| formula | symmetry | theory | remark | result | measured |
|---|---|---|---|---|---|
| LiRuO₂ | #227 | SCAN | - | largest atom-resolved magnetic moment 0.70 μ_B; magnetic polarization J 0.32 T; absolute value of the spin polarization at E_F 100 %; ferromagnetic stabilization energy relative to the lowest competing magnetic order 30 meV per magnetic atom | - |
| Eu₂Cu₉In₈ | #166 | DFT (r2SCAN) | - | largest atom-resolved magnetic moment 6.83 μ_B; magnetic polarization J 0.00 T; absolute value of the spin polarization at E_F 0.00 %; ferromagnetic stabilization energy relative to the lowest competing magnetic order -9 meV per magnetic atom | - |
| SrLaMnNbO₆ | #7 | r²SCAN+U | - | largest atom-resolved magnetic moment 4.21 μ_B; magnetic polarization J 0.00 T; ferromagnetic stabilization energy relative to the lowest competing magnetic order -7 meV per magnetic atom | - |
| Ba₄Rh₆O₁₉ | #197 | DFT (r2SCAN) | the magnetic order is undecided | largest atom-resolved magnetic moment 0.81 μ_B; magnetic polarization J 0.34 T; absolute value of the spin polarization at E_F 100 %; ferromagnetic stabilization energy relative to the lowest competing magnetic order -1 meV per magnetic atom | - |
| Bi3Ni2TaO9 | P21/c | r²SCAN+U | - | largest atom-resolved magnetic moment 1.69 μ_B; magnetic polarization J 0.00 T; ferromagnetic stabilization energy relative to the lowest competing magnetic order -40.1 meV per magnetic atom | - |
| monoclinic tungsten(IV) oxide | #14 | r²SCAN+U | - | largest atom-resolved magnetic moment 0.64 μ_B; magnetic polarization J 0.00 T; ferromagnetic stabilization energy relative to the lowest competing magnetic order -46 meV per magnetic atom | - |
| Ca₂FeNbO₆ | #146 | r²SCAN+U | - | largest atom-resolved magnetic moment 3.97 μ_B; magnetic polarization J 0.00 T; ferromagnetic stabilization energy relative to the lowest competing magnetic order -19 meV per magnetic atom | - |
| Co3Ge | Fm-3m | DFT (r2SCAN) | - | largest atom-resolved magnetic moment 1.85 μ_B; magnetic polarization J 1.15 T; absolute value of the spin polarization at E_F 54 %; ferromagnetic stabilization energy relative to the lowest competing magnetic order 116 meV per magnetic atom | - |
| cubic perovskite BaRuO3 | Pm-3m | DFT (r2SCAN) | - | largest atom-resolved magnetic moment 1.23 μ_B; magnetic polarization J 0.39 T; absolute value of the spin polarization at E_F 59 %; ferromagnetic stabilization energy relative to the lowest competing magnetic order 24 meV per magnetic atom | saturation moment per atom 0.16 μB (3C cubic perovskite) |
| Mn₃VS₄ | #221 | r²SCAN+rVV10 | - | largest atom-resolved magnetic moment 4.25 μ_B; magnetic polarization J 0.00 T; ferromagnetic stabilization energy relative to the lowest competing magnetic order -144 meV per magnetic atom | - |
| Ni2Be | Pnma | DFT (r2SCAN) | the magnetic order is undecided | largest atom-resolved magnetic moment 0.16 μ_B; magnetic polarization J 0.09 T; absolute value of the spin polarization at E_F 48 %; ferromagnetic stabilization energy relative to the lowest competing magnetic order 0.0 meV per magnetic atom | - |
| CuZnFe₂S₄ | #121 | DFT (r2SCAN) | - | largest atom-resolved magnetic moment 3.31 μ_B; magnetic polarization J 0.00 T; absolute value of the spin polarization at E_F 0.00 %; ferromagnetic stabilization energy relative to the lowest competing magnetic order -233.4 meV per magnetic atom | - |
| α-iron disilicide | - | DFT (r2SCAN) | the magnetic order is undecided | largest atom-resolved magnetic moment 0.17 μ_B; absolute value of the spin polarization at E_F 74 % | - |
| GdAuO₃ | #62 | DFT (r2SCAN) | - | largest atom-resolved magnetic moment 6.88 μ_B; magnetic polarization J 0.00 T; ferromagnetic stabilization energy relative to the lowest competing magnetic order -1 meV per magnetic atom | - |
| ScTiH₄ | #123 | DFT (r2SCAN) | - | largest atom-resolved magnetic moment 0.56 μ_B; magnetic polarization J 0.00 T; absolute value of the spin polarization at E_F 0.00 %; ferromagnetic stabilization energy relative to the lowest competing magnetic order -61 meV per magnetic atom | - |
| MnSiN2 | Pna21 | DFT (r2SCAN) | - | largest atom-resolved magnetic moment 3.87 μ_B; magnetic polarization J 0.00 T; ferromagnetic stabilization energy relative to the lowest competing magnetic order -264 meV per magnetic atom | - |
| Y₄CoSc₃W₄O₂₄ | #1 | r²SCAN+rVV10 | - | largest atom-resolved magnetic moment 2.75 μ_B; magnetic polarization J 0.00 T; ferromagnetic stabilization energy relative to the lowest competing magnetic order -2 meV per magnetic atom | - |
| NiFe₂GaTe₂ | #194 | DFT (r2SCAN) | - | largest atom-resolved magnetic moment 2.96 μ_B; magnetic polarization J 0.00 T; absolute value of the spin polarization at E_F 0.00 %; ferromagnetic stabilization energy relative to the lowest competing magnetic order -47 meV per magnetic atom | - |
| LaTiCrB₆ | #44 | DFT (r2SCAN) | - | largest atom-resolved magnetic moment 1.24 μ_B; magnetic polarization J 0.00 T; absolute value of the spin polarization at E_F 0.00 %; ferromagnetic stabilization energy relative to the lowest competing magnetic order -17 meV per magnetic atom | - |
| LiFe₃Te₄ | #215 | DFT (r2SCAN) | - | largest atom-resolved magnetic moment 3.52 μ_B; magnetic polarization J 0.15 T; ferromagnetic stabilization energy relative to the lowest competing magnetic order -224 meV per magnetic atom | - |
| GdScO3 | Pnma | DFT (r2SCAN) | - | largest atom-resolved magnetic moment 6.85 μ_B; magnetic polarization J 0.00 T; ferromagnetic stabilization energy relative to the lowest competing magnetic order -2 meV per magnetic atom | - |
| Pr8YGa | P4/mmm | DFT (r2SCAN) | 4f moments left out | largest atom-resolved magnetic moment 0.25 μ_B; magnetic polarization J 0.00 T; absolute value of the spin polarization at E_F 0.00 % | - |
| chromium sesquioxide (Cr₂O₃) | #61 | r²SCAN+U | - | largest atom-resolved magnetic moment 2.41 μ_B; magnetic polarization J 0.00 T; ferromagnetic stabilization energy relative to the lowest competing magnetic order -30 meV per magnetic atom | Cr2O3 (R-3c): ordered moment 2.48 μB (for Cr, by spherical neutron polarimetry) |
| Tc5Si3 | P4/mmm | DFT (r2SCAN) | - | largest atom-resolved magnetic moment 0.90 μ_B; magnetic polarization J 0.00 T; absolute value of the spin polarization at E_F 0.00 %; ferromagnetic stabilization energy relative to the lowest competing magnetic order -32 meV per magnetic atom | - |
| YCuPt₂O₆ | #65 | r²SCAN+U | the magnetic order is undecided | largest atom-resolved magnetic moment 0.55 μ_B; magnetic polarization J 0.00 T; absolute value of the spin polarization at E_F 0.00 %; ferromagnetic stabilization energy relative to the lowest competing magnetic order -3 meV per magnetic atom | - |
| LiCaO | #123 | DFT (r2SCAN) | the magnetic order is undecided | largest atom-resolved magnetic moment 0.08 μ_B; magnetic polarization J 0.19 T; absolute value of the spin polarization at E_F 30 % | - |
| Li₂CrO₃ | #15 | r²SCAN+U | - | largest atom-resolved magnetic moment 1.67 μ_B; magnetic polarization J 0.00 T; ferromagnetic stabilization energy relative to the lowest competing magnetic order -23 meV per magnetic atom | - |
| AlTi(BO₃)₂ | #13 | r²SCAN+U | the magnetic order is undecided | largest atom-resolved magnetic moment 0.73 μ_B; magnetic polarization J 0.13 T; ferromagnetic stabilization energy relative to the lowest competing magnetic order 0.0 meV per magnetic atom | - |
| CaLaTiWO₆ | #7 | r²SCAN+U | - | largest atom-resolved magnetic moment 1.35 μ_B; magnetic polarization J 0.00 T; ferromagnetic stabilization energy relative to the lowest competing magnetic order -31 meV per magnetic atom | - |
| Ra₂FeWO₆ | #139 | r²SCAN+U | - | largest atom-resolved magnetic moment 3.46 μ_B; magnetic polarization J 0.00 T; ferromagnetic stabilization energy relative to the lowest competing magnetic order -7 meV per magnetic atom | - |
| Dy₄HfMo₃O₁₄ | #148 | r²SCAN+U | 4f moments left out; the magnetic order is undecided | largest atom-resolved magnetic moment 1.13 μ_B; magnetic polarization J 0.25 T; ferromagnetic stabilization energy relative to the lowest competing magnetic order 0.0 meV per magnetic atom | - |
| Cu5ZnGe6O18 | P2/m | DFT (r2SCAN) | - | largest atom-resolved magnetic moment 0.68 μ_B; magnetic polarization J 0.00 T; ferromagnetic stabilization energy relative to the lowest competing magnetic order -27 meV per magnetic atom | - |